{"formula": "TiMo3Al2C2", "sg": "P3m1, #156", "xc": "DFT (PBE)", "remark": "doubtful: the k-mesh, or the interpolation on it, may be too coarse", "electronic density of states near the Fermi level (within about 0.2 eV) [states/eV per atom]": 0.373}
{"formula": "HfV4Si3", "sg": "I4/mcm, #140", "xc": "r2SCAN meta-GGA", "atomic volume [A^3/atom]": 13.9}
{"formula": "ordered Ge0.25Si0.75O2", "sg": "P2/m, #10", "xc": "DFT-LDA", "calculated band-gap energy [eV]": 3.94}
{"formula": "ordered Mg0.5Zn0.5O", "sg": "P3m1, #156", "case": "+1.6% axial strain in the [0001] direction", "xc": "DFT (PBE)", "mean strain normal to the load axis [%]": -0.471}
{"formula": "cubic RbPbI3", "sg": "Pm-3m", "xc": "DFT (PBE)", "bulk modulus K [GPa]": 15}
{"formula": "MoReS3Se", "sg": "P-6m2, #187", "case": "ε_biax = +2% in the (0001) plane", "xc": "PBE+D3(BJ)", "out-of-plane strain ε⊥ for the (0001) orientation [%]": -1.632}
{"formula": "Ba3SO6", "case": "nanosheet", "xc": "GLLB-SC", "remark": "doubtful", "hole effective mass (harmonic mean over directions) [m₀]": 2.326}
{"formula": "MoWS4", "case": "sheet, +1.5% uniaxial strain in its plane, at right angles to a shortest lattice vector", "xc": "LAK", "electron affinity [eV]": 4.29}
{"formula": "stannous oxide", "sg": "Pmn21, #31", "case": "-0.5% axial strain in the [001] direction", "xc": "PET-OMat-S+D3(BJ) (machine-learned potential)", "remark": "without LO-TO splitting", "highest-frequency Γ mode without LO–TO splitting [1/cm]": 464}
{"formula": "copper peroxide", "sg": "Fd-3m, #227", "xc": "vdW-DF2", "net spin moment [Bohr magnetons per atom]": 0.00}
{"formula": "LaMnZn2", "sg": "P4/mmm", "case": "-0.75% biaxial strain in the (001) plane", "xc": "r2SCAN meta-GGA", "calculated band-gap energy [eV]": 0.00}
{"formula": "Fe2CoPt", "sg": "Amm2, #38", "xc": "DFT (PBE)", "net spin moment [Bohr magnetons per atom]": 1.87}
{"formula": "In3PAs2", "sg": "C2221", "xc": "DFT (PBEsol)", "formation enthalpy [eV atom⁻¹]": -0.19}
{"formula": "cubic BAs", "sg": "F-43m", "case": "+0.5% biaxial strain in the (001) plane", "xc": "DFT (PBE)", "energy difference ΔE with respect to the unstrained lattice [meV per atom]": 0.627, "mean in-plane stress σ∥ (positive = tensile) [GPa]": 1.470}
{"formula": "Co2Cu3Al5", "sg": "P4/mmm, #123", "xc": "SevenNet-l3i5 (machine-learned potential)", "remark": "without LO-TO splitting", "highest-frequency Γ mode without LO–TO splitting [1/cm]": 346}
{"formula": "SrNiOTe", "sg": "Cmcm", "case": "at 4 GPa", "xc": "DFT (PBE)", "remark": "doubtful: the average over energy may be far from the value at the Fermi level itself, and can even change the other way", "electronic density of states near the Fermi level (within about 0.2 eV) [states/eV per atom]": 0.417}
{"formula": "Ba2ZrSnO6", "sg": "Fm-3m", "observed": "BaZr0.5Sn0.5O3 (alloy, Pm-3m): band gap 4.2 eV (UV-vis diffuse reflectance at room temperature)", "xc": "RPBE", "calculated lowest direct bandgap [eV]": 3.634}
{"formula": "MgCd2Hg3Se6", "sg": "P3m1, #156", "case": "+1% axial strain in the [1-100] direction", "xc": "DFT (PBEsol)", "mean strain normal to the load axis [%]": -0.384}
{"formula": "Hf2Zr2S3Se5", "sg": "P3m1", "case": "+1% biaxial strain in the (0001) plane", "xc": "PW91", "remark": "doubtful: the gap is so narrow that the bands may be inverted", "hole effective mass (harmonic mean over directions) [m₀]": 0.261}
{"formula": "PbTiO2S", "sg": "Pmm2, #25", "case": "3 GPa", "xc": "LAK", "remark": "doubtful: it relaxed to a cell whose proportions differ from the given one's by over 8%", "atomic volume [A^3/atom]": 16.7}
{"formula": "ZnTe", "sg": "F-43m", "observed": "band gap 2.26 eV (cubic, 300 K)", "xc": "r2SCAN meta-GGA", "calculated band-gap energy [eV]": 1.85}
{"formula": "AgInGe2O6", "sg": "R-3, #148", "xc": "DFT (PBEsol)", "lattice parameter along the a axis [Å]": 5.176, "unit-cell parameter c [Å]": 17.71, "crystal density [g/cm^3]": 5.624, "average nearest-neighbour interatomic distance [Å]": 2.005}
{"formula": "ordered ZnS0.6Se0.4", "sg": "I-4m2, #119", "xc": "Stillinger-Weber (force field)", "VRH shear modulus G [GPa]": 27.89, "aggregate Young's modulus Y (VRH) [GPa]": 74.87, "single-crystal elastic constant C11 [GPa]": 121.4, "single-crystal elastic constant C12 [GPa]": 53.89, "single-crystal elastic constant C13 [GPa]": 62.79, "single-crystal elastic constant C33 [GPa]": 109.0}
{"formula": "B6N5As", "sg": "Cm, #8", "xc": "rev-vdW-DF2", "electronic density of states near the Fermi level (within about 0.4 eV) [states/eV per atom]": 0.118}
{"formula": "InGa2Al3N6", "sg": "Cm, #8", "case": "+1.5% axial strain in the [100] direction", "xc": "DFT (PBEsol)", "calculated band-gap energy [eV]": 2.33}
{"formula": "ordered Sc0.5Ga0.5N", "sg": "P3m1, #156", "case": "at the lattice parameters of ScAlN2", "xc": "DFT (PBE)", "lowest q = 0 optical phonon frequency ν_opt (minus sign if imaginary) [1/cm]": 143.7}
{"formula": "As2SeTe2", "sg": "R3m, #160", "xc": "PBE+D3", "remark": "doubtful: it includes the strain energy of another functional's geometry", "energy per atom referenced to the C2/m structure [meV per atom]": -36.94}
{"formula": "MoSeTe", "case": "sheet", "xc": "r2SCAN meta-GGA", "lattice parameter along the a axis [Å]": 3.439, "average nearest-neighbour interatomic distance [Å]": 2.605, "vertical distance between the top and bottom atoms [Å]": 3.450}
{"formula": "sodium bismuth sulfide", "sg": "P4/mmm, #123", "xc": "DFT (PBE)", "lowest q = 0 optical phonon frequency ν_opt (minus sign if imaginary) [1/cm]": -179.7}
{"formula": "Ni3PtSi4", "sg": "Pm", "case": "-2.4% uniaxial strain along [001]", "xc": "r2SCAN meta-GGA", "lattice parameter along the a axis [Å]": 5.237, "lattice constant b [Å]": 3.459, "unit-cell parameter c [Å]": 5.568, "crystal density [g/cm^3]": 7.959, "average nearest-neighbour interatomic distance [Å]": 2.292, "minimum distance from Si to its nearest neighbors [Å]": 2.232}
{"formula": "Hg4Zn4S5Se3", "sg": "Cm, #8", "case": "+2% axial strain in the [100] direction", "xc": "WC", "energy difference ΔE with respect to the unstrained lattice [meV per atom]": 1.435, "uniaxial stress (tension positive) [GPa]": 1.056}
{"formula": "IrPt2NiSi4", "sg": "Pm, #6", "xc": "PET-OMat-S (machine-learned potential)", "remark": "without LO-TO splitting", "highest-frequency Γ mode without LO–TO splitting [1/cm]": 446}